* In5PAsSb3 (Imm2, no. 44), external pressure of 1 GPa: PBEsol+D3 average volume per atom 30.5 Å3/atom
* Sc2FeCuCo4C2 (I4/mmm, no. 139): r2SCAN (remark: doubtful: the cells may be in different spin or electronic states, so their differences needn't come from the stated change) average volume per atom 11.0 Å3/atom
* RuNi3Al4 intermetallic (Im-3m, no. 229): HSE06 average volume per atom 12.1 Å3/atom
* Mg2GaBiO6 (magnesium gallium bismuth oxide) (R3, no. 146), (10-10) biaxial strain, ε = -3%: PBEsol average volume per atom 10.6 Å3/atom
* HfTe2 (P-3m1), at 1 GPa: r2SCAN+D3(BJ) average volume per atom 29.7 Å3/atom
* Al3GaSnSb2Te (Cm): r2SCAN average volume per atom 29.8 Å3/atom
* Na2TeCl2Br4 (I4/m, no. 87): LDA average volume per atom 27.5 Å3/atom
* Ta2WMo3 intermetallic (Amm2, no. 38): PBEsol average volume per atom 16.1 Å3/atom
* WRuNi2 intermetallic (Cmmm, no. 65): PBEsol average volume per atom 12.4 Å3/atom
* ZrSe3 (P21/m), -1% uniaxial strain along [010]: GFN1-xTB (tight binding) average volume per atom 21.9 Å3/atom; vs measured: unstrained ZrSe3 (P21/m): volume 23.89 Å³/atom (diffraction)
* Pd5PtAg2 (P2/m): PBEsol average volume per atom 15.0 Å3/atom
* PbHg2ZnTe4 (lead mercury zinc telluride) (Pmm2, no. 25): optB86b-vdW average volume per atom 36.2 Å3/atom
* Au4Ca4Bi3Sb (gold calcium bismuth antimonide) (P-43m, no. 215): PET-MAD-S 1.6 (machine-learned potential) average volume per atom 27.2 Å3/atom
* SrAuSb (strontium gold antimonide) (Amm2, no. 38): LDA average volume per atom 27.0 Å3/atom; vs measured: SrAuSb (P63/mmc): volume 27.40 Å³/atom (diffraction)
* rock-salt yttrium nitride, [001] axis strained uniaxially by +3%: TM average volume per atom 14.9 Å3/atom; vs measured: unstrained YN (Fm-3m): volume 14.50 Å³/atom (diffraction)
* rock-salt tin telluride (Fm-3m, no. 225): r2SCAN average volume per atom 32.3 Å3/atom; vs measured: volume 31.55 Å³/atom (diffraction)
* HgMgZn2SeTe3 (Pm, no. 6): MACE-MPA-0 (machine-learned potential) average volume per atom 31.0 Å3/atom
* MgCdO2 (magnesium cadmium oxide) (R-3m, no. 166), (0001) biaxial strain, ε = -1%: mBEEF average volume per atom 11.1 Å3/atom
* MnCo2Al (Fm-3m): HSE06 (remark: doubtful) average volume per atom 13.4 Å3/atom
* TaMnIrAl intermetallic (F-43m, no. 216), [111] axis strained uniaxially by +1.5%: LAK average volume per atom 14.5 Å3/atom
* rhombohedral aluminum carbide, (11-20) biaxial strain, ε = -0.75%: r2SCAN average volume per atom 11.3 Å3/atom; vs measured: unstrained Al4C3 (R-3m): volume 11.42 Å³/atom (diffraction)
* NiCu3Ga2 intermetallic (P-3m1, no. 164): OFR2 average volume per atom 12.4 Å3/atom
* Sr2Zn2In2Al3Ga (C2, no. 5): HSE06 average volume per atom 22.8 Å3/atom
* Al4N2PSb (Pm, no. 6): r2SCAN average volume per atom 16.2 Å3/atom
* Sn2TiTe6 (tin titanium telluride) (P-3m1, no. 164): optB88-vdW average volume per atom 32.2 Å3/atom
* K2CdSnO4 (I-4): r2SCAN average volume per atom 18.0 Å3/atom
* thiogallate-type cadmium aluminum selenide: r2SCAN average volume per atom 26.1 Å3/atom; vs measured: volume 25.20 Å³/atom (diffraction)
* GaAl4N2As3 (I-4m2): PET-OMAD-S (machine-learned potential) average volume per atom 16.9 Å3/atom
* BaZn5 intermetallic (P6/mmm, no. 191): HSE06 average volume per atom 21.8 Å3/atom
* TaIrRhIn (I-4m2): rSCAN average volume per atom 16.1 Å3/atom
* Ta3Co (P4/mmm): SOGGA average volume per atom 15.7 Å3/atom
* Ta4NbVC3 (tantalum niobium vanadium carbide) (P3m1, no. 156): PBEsol average volume per atom 13.2 Å3/atom